{"compound": "Sr2CaAg2", "space_group": "P4/mbm", "system": "neutral Ca vacancy, 30-atom cell", "method": "AM05", "DOS within ~0.4 eV of EF [states/eV per atom]": 0.641}
{"compound": "SbSe2", "system": "sheet", "method": "PBEsol", "workfunction [eV]": 5.33}
{"compound": "MgZrRh(001) surface", "space_group": "Pnma, #62", "system": "film thickness 12.2 Å", "method": "r²SCAN+rVV10", "workfunction [eV]": 3.52}
{"compound": "W₅Mo", "space_group": "P4/mmm, #123", "method": "BLYP", "DOS within ~0.4 eV of EF [states/eV per atom]": 0.536}
{"compound": "LuPb2", "space_group": "I4/mmm", "method": "SevenNet-0 (machine-learned potential)", "remark": "doubtful: it relaxed to a cell whose proportions differ from the given one's by over 8%", "mean atomic volume [Å³/atom]": 28.7, "measured": "volume = 30.03 Å³/atom (diffraction)"}
{"compound": "ordered TiBr₀.₅I₂.₅", "space_group": "Amm2, #38", "method": "HLE17", "highest spin moment of any atom [μB]": 1.045}
{"compound": "CaAl₂O₄", "space_group": "P2₁/m, #11", "system": "bismuth at the calcium position, substituted fraction x = 1/4", "method": "EV93", "total spin moment per cell [μB]": 0.996, "highest spin moment of any atom [μB]": 0.383}
{"compound": "Cd₃S₂Se", "space_group": "Pmn2₁, #31", "method": "HSE06", "calculated max. energy gap near EF [eV]": 1.692, "calculated ε(lowest unoccupied) − ε(highest occupied) [eV]": 1.692}
{"compound": "Mg₉In₂Al", "space_group": "P4/mmm, #123", "system": "neutral magnesium monovacancy (site 1 of 4), cell size N_atoms = 48", "method": "LDA", "DOS within ~0.4 eV of EF [states/eV per atom]": 0.389}
{"compound": "MgBeSi₂As₄", "space_group": "I4̄, #82", "method": "evGW0@r²SCAN", "calculated max. energy gap near EF [eV]": 1.614, "calculated ε(lowest unoccupied) − ε(highest occupied) [eV]": 1.614}
{"compound": "LaYbO₃ perovskite(100) surface", "system": "film thickness 12.0 Å", "method": "PBEsol", "surface energy [J/m2]": 1.04}
{"compound": "Nb₄O₅", "space_group": "P4₂/nmc, #137", "system": "hafnium at the niobium position, substituted fraction x = 1/16", "method": "HSE06", "remark": "doubtful: it includes the strain energy of another functional's geometry", "substitution energy [eV]": -1.31}
{"compound": "SrIrO₃", "space_group": "P6₃mc, #186", "method": "r²SCAN", "formation enthalpy [eV atom⁻¹]": -1.76}
{"compound": "Rb₂ReI₆", "space_group": "Fm3̄m, #225", "method": "r²SCAN+SOC", "remark": "not the ground state", "magnetic moment [μB/atom]": 0.33}
{"compound": "Ca2PbSnO6", "space_group": "P21/c", "method": "PBEsol", "compression modulus [GPa]": 138}
{"compound": "La₃GdCd₁₂", "space_group": "P6̄m2, #187", "method": "PBEsol", "DOS within ~0.4 eV of EF [states/eV per atom]": 0.828, "spin polarization P close to the Fermi level [%]": -20.15, "largest normal-mode wavenumber at the simulation cell's Brillouin-zone center [cm-1]": 145.4, "highest spin moment of any atom [μB]": 7.102, "alloy formation enthalpy from the P63/mmc parent compounds GdCd₃ and LaCd₃ [meV per atom]": 5.115}